{"compound": "cubic MnCoNiSb", "space_group": "#216", "method": "DFT (PBE)", "volume [Å³ per atom]": 14}
{"compound": "CsSmMnSe3", "space_group": "Cmcm", "method": "r²SCAN+rVV10", "volume [Å³ per atom]": 31, "observed": "volume 31.32 Å³/atom (153 K, diffraction)"}
{"compound": "TiO2", "space_group": "P-3m1", "method": "DFT (PBE)", "volume [Å³ per atom]": 14, "observed": "TiO2 (P42/mnm): volume 10.38 Å³/atom (diffraction)"}
{"compound": "monoclinic Cu2GeS3", "space_group": "Cc", "method": "r²SCAN+rVV10", "volume [Å³ per atom]": 18}
{"compound": "hexagonal Li7Pd6Pb5", "space_group": "#189", "method": "DFT (r2SCAN)", "volume [Å³ per atom]": 18}
{"compound": "trigonal LiYP2Se6", "space_group": "#163", "method": "HSEsol", "volume [Å³ per atom]": 26}
{"compound": "hexagonal NaCaBi", "space_group": "#194", "method": "r²SCAN+rVV10", "volume [Å³ per atom]": 29}
{"compound": "monoclinic LiFeAs2O7", "space_group": "#5", "method": "r²SCAN+U", "volume [Å³ per atom]": 12}
{"compound": "cubic NaNb2O4", "space_group": "#216", "method": "DFT (r2SCAN)", "volume [Å³ per atom]": 12}
{"compound": "V2H", "space_group": "Ibam", "method": "DFT (r2SCAN)", "volume [Å³ per atom]": 10}
{"compound": "triclinic BeV2O6", "space_group": "#2", "method": "r²SCAN+U", "volume [Å³ per atom]": 21}
{"compound": "orthorhombic Sr2ErRh2", "space_group": "#71", "method": "DFT (r2SCAN)", "volume [Å³ per atom]": 26}
{"compound": "tetragonal PtS", "space_group": "#131", "method": "r²SCAN+D4", "volume [Å³ per atom]": 18, "observed": "volume 18.36 Å³/atom (diffraction)"}
{"compound": "Mn3Ge2O5(OH)4", "space_group": "P31m", "method": "r²SCAN+rVV10", "volume [Å³ per atom]": 11}
{"compound": "perovskite LaPdO3", "method": "DFT (PBE)", "volume [Å³ per atom]": 13, "observed": "volume 12.86 Å³/atom (diffraction)"}
{"compound": "monoclinic Hg(IO3)2", "space_group": "#4", "method": "r²SCAN+D4", "volume [Å³ per atom]": 16, "observed": "volume 15.72 Å³/atom (diffraction)"}
{"compound": "rhombohedral Ca2Pd6Cu11", "space_group": "#166", "method": "DFT (r2SCAN)", "volume [Å³ per atom]": 15}
{"compound": "K3Fe8F24", "space_group": "Pm-3m", "method": "r²SCAN+U+rVV10", "volume [Å³ per atom]": 14}
{"compound": "cubic Na3TaTe4", "space_group": "#215", "method": "DFT (r2SCAN)", "volume [Å³ per atom]": 54}
{"compound": "monoclinic CsKCoO3", "space_group": "#11", "method": "r²SCANh", "volume [Å³ per atom]": 20}
{"compound": "orthorhombic Tl2OsSbO6", "space_group": "#44", "method": "DFT (r2SCAN)", "volume [Å³ per atom]": 14}
{"compound": "trirutile-type LiFe2F6", "method": "DFT (PBE)", "volume [Å³ per atom]": 11, "observed": "LiFe2F6 (P42nm): volume 11.34 Å³/atom (diffraction)"}
{"compound": "monoclinic Ge5Sb2Te5", "space_group": "#8", "method": "r²SCAN+D4", "volume [Å³ per atom]": 28}
{"compound": "hexagonal RbTaF6", "space_group": "#194", "method": "DFT (r2SCAN)", "volume [Å³ per atom]": 26}
{"compound": "orthorhombic PdSeS", "space_group": "#19", "method": "r²SCAN+rVV10", "volume [Å³ per atom]": 21}
{"compound": "inverse perovskite Nd3PbN", "method": "DFT (PBE)", "volume [Å³ per atom]": 26}
{"compound": "ZrCuGe2", "space_group": "P4/nmm", "method": "r²SCAN+rVV10", "volume [Å³ per atom]": 16}
{"compound": "trigonal LaCrTeO6", "space_group": "#163", "method": "r²SCAN+U", "volume [Å³ per atom]": 13}
{"compound": "tetragonal KClF2", "space_group": "#123", "method": "r²SCAN+rVV10", "volume [Å³ per atom]": 19}
{"compound": "rhombohedral LaLu(BO3)2", "space_group": "#148", "method": "DFT (r2SCAN)", "volume [Å³ per atom]": 13}
{"compound": "monoclinic MgSbSe2Br", "space_group": "#12", "method": "rev-vdW-DF2", "volume [Å³ per atom]": 26}
{"compound": "tetragonal ZrFe6Co4Zn", "space_group": "#115", "method": "DFT (PBE)", "volume [Å³ per atom]": 12}